First-principles data

## ZnSnAsP in I2$_{1}$2$_{1}$2$_{1}$
GW (G0W0@r2SCAN) results
calculated band gap: 1.15 eV

## CaMnSb$_{2}$ in P4/nmm, +1.5% biaxial strain in the (001) plane
hybrid DFT (HSE06) results
calculated band gap: 0.00 eV

## Cu$_{7}$Ag in Fm$\bar{3}$m
LDA+SOC results
calculated band gap: 0.00 eV

## YAuSi in P6$_{3}$/mmc, on the lattice of YCuSi
hybrid DFT (HSE06) results
calculated band gap: 0.00 eV

## Sr2CrTaO6 in P4/mbm, spins ferromagnetic
B1WC results
calculated band gap: 1.52 eV

## Ti$_{2}$TaCu$_{6}$ in P6/mmm, at 3 GPa
TM results
calculated band gap: 0.00 eV

## D019 MoIr$_{3}$
DFT (r2SCAN) results
calculated band gap: 0.00 eV

## HfSn$_{3}$S$_{7}$Se in R3m
M06-2X results
calculated band gap: 4.00 eV

## hexagonal lanthanum oxysulfide, +3% biaxial strain in the (0001) plane
B3PW91 results
calculated band gap: 4.56 eV

## SiBi4Te7 in P-3m1, +1.5% biaxial strain in the (0001) plane
EV93 results
calculated band gap: 0.65 eV

## hexagonal lutetia
hybrid DFT (HSE06) results
calculated band gap: 5.59 eV
expt.: Lu2O3 (Ia-3): band gap 5.79 eV (optical spectra)

## tin(II) telluride in Pnma, +0.5% uniaxial strain along [010]
hybrid DFT (HSE06) results
calculated band gap: 0.51 eV
expt.: unstrained SnTe (Fm-3m): band gap 0.18 eV

## Ti$_{4}$Mo$_{3}$ in Cm, -1% biaxial strain in the (010) plane
HSE12 results
calculated band gap: 0.00 eV

## Ni$_{2}$Te in Cmcm
optB88-vdW results
calculated band gap: 0.00 eV

## Cu$_{6}$ZnGa in P$\bar{6}$m2
SOGGA11 results
calculated band gap: 0.00 eV

## Al$_{6}$AgPtRu$_{2}$ in Amm2
DFT (LDA) results
calculated band gap: 0.00 eV